Task: estimate the DFT-LDA result for the (110) facet of Cu4Ni4Pt in I4/mmm, tetragonal (10.7 Å thick film).
Answer: work function 4.9 eV

Task: estimate the r²SCAN+SOC result for the (100) surface of RuCu5 in C2/m (15.4 Å film).
Answer: work function 4.7 eV

Q: What does GGA-PBEsol give for the (100) facet of GaRh2V in I4/mmm, tetragonal (5.9 Å thick film)?
A: The E_surf is 2.5 J/m2.

Task: estimate the DFT-LDA result for Ge substituting for C in rhombohedral graphite (C) in R-3m (1 in 50) (remark: doubtful: it includes the strain energy of another functional's geometry).
Answer: substitution energy E_sub 5.5 eV

Task: estimate the PET-OMat-S (machine-learned potential) result for Li substituting for Cd in Rb2SrCdAs2 in P-4m2 (1 in 4).
Answer: substitution energy E_sub 0.1 eV

Q: What does r²SCAN+rVV10 give for the Fe_Mn defect in Al2CoIr2MnTi2 in P-4m2, tetragonal (1 in every 4 substituted) (remark: doubtful)?
A: The density of states within about 0.4 eV of the Fermi energy is 0.379 states/eV per atom, the spin polarization around the Fermi energy is 12.81 %, the net spin magnetic moment per cell is 8.142 μB and the largest local spin magnetic moment μ_spin is 2.780 μB.

Q: What does GGA-PBEsol give for InZnLa2 in P4/mmm, tetragonal?
A: The formation energy from the elements is -0.4 eV per atom.

Task: estimate the WC result for the Pb_As defect in γ-Rh2SrAs2 (1 in every 10 substituted) (remark: doubtful: it includes the strain energy of another functional's geometry).
Answer: substitution energy E_sub 1.3 eV

Task: estimate the r2SCAN meta-GGA result for the (100) facet of Sn2Ge3SeTe4 in Imm2, orthorhombic (4.2 Å thick film).
Answer: EA 4.1 eV

Q: What does Hartree-Fock give for As substituting for O (site 5 of 6) in Sr4Hf3TiO12 in P-1 (1 in 24)?
A: The net spin magnetic moment per cell is 1 μB and the largest local spin magnetic moment μ_spin is 0.514 μB.

Q: What does mBJ give for Hg3TeSe2 in Cmc21 (remark: doubtful: so small a gap may close between the k-points)?
A: The calculated electronic band gap is 0.1 eV.

Task: estimate the rVV10 result for a sheet of Ti2Sn3S6Se4 in C2/m (2 layers).
Answer: density of states within about 0.2 eV of the Fermi energy 0.182 states/eV per atom

Task: estimate the DFT-LDA result for the (001) facet of ordered PbSe0.5Te0.5 in P4/nmm, tetragonal (12.6 Å thick film) (remark: doubtful: it includes the strain energy of another functional's geometry).
Answer: E_surf 0.3 J/m2

Q: What does WC give for the (101) facet of NiRu4Hf5 in P4/mmm, tetragonal (12.5 Å thick film)?
A: The work function is 3.2 eV.

Q: What does r2SCAN meta-GGA give for the (110) facet of MnMoV2 in F-43m, cubic (4.2 Å thick film)?
A: The work function is 4.5 eV.

Task: estimate the r²SCAN+rVV10 result for the Fe_Ta^{×} defect in TaFeBa2O6 in Fm-3m, cubic (supercell size: 40 atoms, reference: pure elements) (remark: not the ground state).
Answer: formation energy 7.4 eV

Q: What does PBEsol+DMFT give for the v_O^{×} defect (site 2 of 4) in MnNa2SiO4 in Pc, monoclinic (supercell of 32 atoms)?
A: The maximum dynamically screened moment of a d shell in the paramagnetic state is 4.830 μB and the highest instantaneous on-site magnetic moment of the d electrons is 4.847 μB.

Q: What does r2SCAN meta-GGA give for the Mn_Ni defect in NiHf4Si in I422, tetragonal (1 in every 4 substituted)?
A: The unit cell dimension a is 6.420 Å, the c-axis lattice parameter is 5.321 Å, the mean dopant–neighbour distance over the 10 closest atoms is 2.711 Å and the ΔV_atom/V_atom is 0.160 %.

Task: estimate the HSE03 result for Be2SrPAs in I4mm, tetragonal.
Answer: calculated direct band gap 1.236 eV and harmonic mean of the directional hole effective masses 0.236 m₀

Q: What does GGA-PBEsol give for Zr4CoPt in I422?
A: The K0 is 141 GPa.

Q: What does HSEsol give for the Pd_Al^{×} defect (13-fold site) in Al4Pd2RuLa in R-3m, rhombohedral (supercell of 32 atoms)?
A: The density of states within about 0.4 eV of the Fermi energy is 0.306 states/eV per atom.

Task: estimate the SevenNet-l3i5+D3(BJ) (machine-learned potential) result for Bi2O2Se in C2/c, monoclinic.
Answer: V/N 19 Å3/atom
Measurements on Bi2O2Se (I4/mmm) find a volume of 18.49 Å³/atom (diffraction).

Task: estimate the HSE06 hybrid DFT result for the K_Ba defect in MnYBaS4 in P2_1/m, monoclinic (1 in every 4 substituted) (remark: doubtful: it includes the strain energy of another functional's geometry).
Answer: substitution energy E_sub 3.3 eV

Task: estimate the r2SCAN meta-GGA result for CaB2C2 in I4/mcm, tetragonal.
Answer: V/N 11 Å3/atom

Q: What does BEEF-vdW give for the (100) facet of In2ScY2 in P4/mbm, tetragonal (7.8 Å thick film) (remark: doubtful: it includes the strain energy of another functional's geometry)?
A: The E_surf is 1.3 J/m2.

Task: estimate the PET-MAD-S 1.6 (machine-learned potential) result for Cd5STe3Se in Cm, monoclinic (remark: doubtful: the cell and its end members may not have kept one structure).
Answer: enthalpy of mixing ΔH_mix from the C2/m end members Cd5STe4 and Cd5SSe4 8.897 meV per atom

Q: What does DFT-LDA give for a two-dimensional (2D) nanosheet of ordered InTe0.5Se0.5 in P-3m1, trigonal (1 ML) (remark: doubtful)?
A: The valence band maximum below the vacuum level is 5.4 eV.

Q: What does GGA-PBEsol give for a sheet of SnZnSSe?
A: The calculated width of the largest electronic gap close to EF is 1.639 eV and the calculated HOMO-LUMO gap is 1.639 eV.

Q: What does r2SCAN meta-GGA give for VNb3N5 in Cm, monoclinic?
A: The average distance between Nb and its 6 nearest neighbours is 2.139 Å and the average distance between V and its 6 nearest neighbours is 2.114 Å.

Task: estimate the HSE06 hybrid DFT result for Al2LaSi2 in I4/mmm, tetragonal.
Answer: density of states within about 0.4 eV of the Fermi energy 0.418 states/eV per atom

Task: estimate the HSE06 hybrid DFT result for Mg3MoO6 in R-3.
Answer: calculated width of the largest electronic gap close to EF 3.947 eV and calculated HOMO-LUMO gap 3.947 eV

Q: What does r²SCAN+D3(BJ) give for a neutral Cu vacancy (9-fold site) in Cu2HfSe3 in P21/m (24-atom cell, from the pure elements)?
A: The formation energy is 0.0 eV.